DFT results

compound; symmetry; system; theory; remark; result; experiment
monoclinic In2BNP2; Cm; uniaxial [001] strain of -2.25%; r²SCAN; doubtful: the gap is so narrow that the bands may be crossed or inverted; computed lowest direct bandgap 0.297 eV; -
rhombohedral GeBi2Te4; R-3m; uniaxial [1-100] strain of +0.75%; HSE; -; computed lowest direct bandgap 1.026 eV; unstrained GeBi2Te4 (R-3m): band gap = 0.18 eV
orthorhombic Cu2SnTe3; Imm2; (001) plane strained biaxially by -0.8%; HSE12s; doubtful; computed lowest direct bandgap 0.419 eV; -
MgPb5SSe5; P2/m; +4.5% biaxial strain in the (001) plane, other dimensions held; mTASK; -; computed lowest direct bandgap 1.786 eV; -
trigonal La2Tl2SSe3; P3m1; -; rMGGAC; -; computed lowest direct bandgap 2.652 eV; -
Ba4PBiO; I4mm; -; HSEsol; -; "computed lowest direct bandgap 1.026 eV; hole effective mass (harmonic mean over directions) 0.287 m_0; G_VRH 19.72 GPa; E_VRH 50.61 GPa; elastic stiffness constant C11 65.17 GPa; elastic stiffness constant C12 30.31 GPa"; -
rhombohedral Ba3Ca3Bi2SbH3; R32; pressurized to 4 GPa; HSE; -; computed lowest direct bandgap 1.007 eV; -
tetragonal AgGa3As2Te2; P-4m2; constrained to the AgAl3As2Te2 lattice; B3PW91; -; computed lowest direct bandgap 0.942 eV; -
cubic YSeCl; F-43m; constrained to the LaSeCl lattice; PBEsol+SOC; -; computed lowest direct bandgap 2.362 eV; -
tetragonal KAg2SbSe4; I-42m; (100) plane strained biaxially by +1%; r²SCAN; -; computed lowest direct bandgap 0.471 eV; -
cubic antiperovskite Ca3GeO; Pm-3m; -; r²SCAN; -; computed lowest direct bandgap 0.238 eV; Ca3GeO (Imma): band gap = 0.8 eV (powder, diffuse reflectance)
tetragonal Fr2AuScBr2Cl4; I4/mmm; -; PBE0; -; computed lowest direct bandgap 4.710 eV; -
rhombohedral MgPb3Se3Te; R3m; constrained to the CdPb3Se3Te lattice; HSE; -; computed lowest direct bandgap 2.189 eV; -
orthorhombic PbCd3SeTe3; Pmm2; -; HSE; -; computed lowest direct bandgap 2.229 eV; -
monoclinic N2Se3O2; C2/c; -; r²SCAN+D3(BJ); -; computed lowest direct bandgap 0.758 eV; -
monoclinic BAl2N3; Cc; -; MS1; -; computed lowest direct bandgap 3.846 eV; -
triclinic AlBr2I; P-1; pressurized to 2 GPa; r²SCAN-L; -; computed lowest direct bandgap 3.559 eV; -
trigonal GeSi4C5; P3m1; -; HSE; -; computed lowest direct bandgap 3.863 eV; -
rhombohedral SnSi4; R-3m; -; PBE0; -; computed lowest direct bandgap 1.548 eV; -
trigonal Mg2Al2Se5; P-3m1; -; HSE06+D3; -; computed lowest direct bandgap 2.210 eV; -
wurtzite aluminum arsenide; P6_3mc; -; sX-LDA; -; computed lowest direct bandgap 2.169 eV; AlAs (F-43m): smallest direct gap = 3.02 eV (at room temperature)
SnGeSi2O8; C2/m; -; HSE; -; computed lowest direct bandgap 4.642 eV; -
cubic Ga3AlSb4; P-43m; -; LMBJ; -; computed lowest direct bandgap 0.978 eV; -
rhombohedral Pb2Sn2S3Se; R-3m; -; HISS+SOC; doubtful: the gap is so narrow that the bands may be crossed or inverted; computed lowest direct bandgap 0.089 eV; -
delafossite cuprous aluminate; R-3m; -; AM05; -; computed lowest direct bandgap 2.656 eV; -
hexagonal zinc metatitanate; -; uniaxial [0001] strain of +1.5%; HSE; -; computed lowest direct bandgap 4.781 eV; unstrained ZnTiO3 (R-3): band gap = 3.06 eV
rhombohedral InAlP2; R3m; -; HSE; -; computed lowest direct bandgap 2.267 eV; In0.5Al0.5P (zincblende random alloy, F-43m): smallest direct gap = 2.6 eV (film, low-temperature optical absorption)
AlN; F-43m; +1.5% biaxial strain in the (001) plane; TASK; -; computed lowest direct bandgap 5.590 eV; AlN (F-43m): smallest direct gap = 5.93 eV (film, spectroscopic ellipsometry)
rhombohedral Sb2Se2Te; R3m; uniaxial [0001] strain of -3%; HSE06+D3(BJ); -; "computed lowest direct bandgap 0.323 eV; E_strain 3.650 meV/atom; uniaxial tensile stress (negative in compression) -1.479 GPa"; -
orthorhombic AlB4N5; Imm2; (001) plane strained biaxially by -1%; GGA-PBEsol; -; computed lowest direct bandgap 3.156 eV; -
trigonal NaGeO6I; P312; -; PBEsol+D3(BJ); -; computed lowest direct bandgap 2.853 eV; -
HfTi2GeO8; Cmmm; on the lattice of HfSn2GeO8; SCAN+rVV10; -; computed lowest direct bandgap 2.019 eV; -